DFT results

When a Sr3Ca5Mn8O24(110) slab [Pmc2_1] is calculated with r2SCAN+U, the γ_surf is 1.54 J/m2.
We ran r2SCAN+rVV10 on a Cr3N2(001) slab [I4/mmm] and found that its work function is 4.09 eV.
We ran r2SCAN on KFeO2 [P31c] and found that its heat of formation is -1.75 eV per atom. Measurements on KFeO2 (Pbca) find a formation enthalpy of -691 kJ/mol (298 K, thermochemical tables).
We ran r2SCAN on AcFe2Ge2 [I4/mmm] and found that its calculated density is 8.20 g/cm³, its atomization energy per atom is 4.49 eV per atom and its total DOS at the Fermi energy is 0.534 per eV per atom.
When a layered Cs3Sb2I9(10-11) slab is calculated with r2SCAN, the γ_surf is 0.09 J/m2.
When Ni2MnGeO6 [P-1] is calculated with r2SCAN+U, the net magnetic moment μ is 0.00 μ_B/atom.
When BiSc2Se5 [C2/m] is calculated with r2SCAN+rVV10, the computed minimum vertical gap between the valence and conduction bands is 1.09 eV.
We ran r2SCAN on WReC [P6_3mc] and found that its net magnetic moment μ is 0.00 μ_B/atom.
We ran r2SCAN on a K2NiF4-type Ca2GeO4(110) slab (remark: may be polar) and found that its γ_surf is 2.40 J/m2.
When the (10-11) surface of SrSn2 [P-3m1] is calculated with r2SCAN, the γ_surf is 0.61 J/m2.
When SrCu2Sn2 [C2/m] is calculated with the learned potential PET-MAD, at its own relaxed structure and not DFT's, the volume V after geometry optimisation with a machine-learned force field is 22.36 Å³ per atom, the formation energy from a machine learning potential at its own optimized geometries is -0.378 eV per atom and the ML-potential decomposition energy (negative if stable, all structures relaxed with the same potential) is 2 meV atom⁻¹.
When Mo3Te5 [P-1] is calculated with r2SCAN+rVV10 (remark: the magnetic order is undecided), the maximum magnetic moment on an individual atom is 0.16 μ_B, the magnitude of the spin polarization at the Fermi level is 52 % and the energy by which FM order is favored over the best competing order is 0.0 meV per magnetic atom.
We ran r2SCAN on LaVMn2 [P4/nmm] and found that its atomic volume is 19.4 Å³ per atom.
When CuVF4 [P21] is calculated with r2SCAN+U, the maximum magnetic moment on an individual atom is 1.70 μ_B, the saturation magnetisation μ_0M_s is 0.30 T and the energy by which FM order is favored over the best competing order is 11 meV per magnetic atom.
We ran r2SCAN on CoZn [R-3m] and found that its atomic volume is 12.1 Å³ per atom.
We ran r2SCAN+U+rVV10 on FeSeF7 [R3m] and found that its computed minimum vertical gap between the valence and conduction bands is 3.51 eV.